DFT results

orthorhombic LuFeO3 [Pnma] by PBEsol+DMFT -> max. long-lived d moment (PM state) 4.657 μ_B, largest instantaneous d-shell moment m_inst 4.688 μ_B
ordered TiBr₁.₅Cl₀.₅I [Pm] by rev-vdW-DF2 -> volume per atom 29.9 A^3/atom
Pd2Au3Cu [C2/m], Co substituting for Pd (site 1 of 3), 1 in 12 by GGA-PBEsol (remark: doubtful) -> net spin magnetisation per cell 2.453 μ_B, largest local spin magnetic moment μ_spin 2.017 μ_B
Cs2NpBr6 [Fm-3m], K substituting for Cs, 1 in 8 by PET-OMat-S (machine-learned potential) -> ΔE_sub 0.47 eV
yttrium copper selenide (YCuSe₂) [P3m1], (11-20)-oriented surface, 4.0-Å-thick slab by HSE -> electron affinity (EA) 2.92 eV
Ti-Ni-Ag compound TiNiAg [I4mm] by GGA-PBEsol -> formation energy -0.21 eV per atom
sodalite-type Mg₄P₆N₁₂S, Cd substituting for Mg (Cd(Mg)), 1-in-8 replacement by HSE -> calculated largest gap near EF 5.850 eV, calculated energy gap between occupied and unoccupied states 5.850 eV
chalcopyrite MgSiAs₂ by HSE12 -> calculated E_gap 2.04 eV; vs measured: band gap = 1.83 eV
zirconium titanium cobalt selenide (Zr₃Ti₃CoSe₂) [P-62m] by r²SCAN -> volume per atom 17.3 A^3/atom
Ba-Sr-Mg-Pd compound BaSrMgPd [R3m], (11-20)-oriented surface, 6.9-Å-thick slab by HSE -> electron work function 2.70 eV
La-Pd-Au compound La₅Pd₂Au [I4/mcm], neutral La monovacancy (V(La)) (12-fold site), 32-atom host supercell by HSE12s -> D(E) averaged from about 0.4 eV below to about 0.4 eV above EF 0.959 states/eV per atom
hexagonal CrSi₂, Sn substituting for Cr (Sn(Cr)), 1-in-9 replacement by BLYP (remark: doubtful: it includes the strain energy of another functional's geometry) -> ΔE_sub 6.99 eV